First-principles data

rVV10 predicts that ZrSnPtSe6 (space group Cm) has a modulus of rigidity (Hill average) of 19.40 GPa, a polycrystalline Young's modulus (Hill) of 49.57 GPa, a ν_VRH of 0.278 and a hole effective mass (harmonic mean over directions) of 0.324 m0. PET-OMAD-S+D3(BJ) (machine-learned potential) predicts that TiRhAs (space group F-43m) has a modulus of rigidity (Hill average) of 54.88 GPa, a polycrystalline Young's modulus (Hill) of 148.4 GPa, an elastic modulus C11 of 216.7 GPa, an elastic modulus C12 of 142.1 GPa, an elastic modulus C44 of 71.13 GPa and a ν_VRH of 0.352. vdW-DF predicts that La2CuAg (space group R3m) has a DOS within ~0.2 eV of EF of 1.401 states/eV per atom and an average Fermi velocity of 1.766 10⁵ m/s. G0W0+BSE predicts that SrMnF6 (space group R-3m) has an Eb^exc of the direct-exciton ground state of 4.715 eV, an energy of the lowest optically active exciton of 6.160 eV and a n at 589 nm including e–h interaction of 1.568. PBEsol gives φ-AgIn2 an average volume per atom of 21.8 Å³ per atom. Experimentally, AgIn2 (I4/mcm) has a volume of 22.17 Å³/atom (diffraction). r2SCAN+SOC predicts that La2NiZn (space group Amm2) (+3% biaxial strain in the (001) plane) has a DOS within ~0.2 eV of EF of 0.921 states/eV per atom and an average Fermi velocity of 2.439 10⁵ m/s. PET-OMAD-S (machine-learned potential) gives Ca6SnO8 (space group Fm-3m) a vL (polycrystal) of 7.154 km/s, an aggregate shear-wave velocity VS of 4.228 km/s and a θD from the mean sound velocity of 576.2 K. MN15-L predicts that AuCu2Al (space group Pmmm) (fixed AuCu2Zn cell) has a calculated energy band gap of 0.00 eV. PET-OMat-S+D3(BJ) (machine-learned potential) gives K2HgCl4 (space group C2/m) a compression modulus of 17 GPa. r2SCAN predicts that SnGe4C (space group I-4m2) has an average volume per atom of 20.6 Å³ per atom. HISS predicts that Y2Zr3Zn2 (space group R3m) (remark: doubtful: the average over energy may be far from the value at the Fermi level itself, and can even change the other way) has a DOS within ~0.2 eV of EF of 0.340 states/eV per atom. r2SCAN predicts that Ca3Hf2PbO9 (space group P-3m1) has a calculated min. direct gap of 3.635 eV.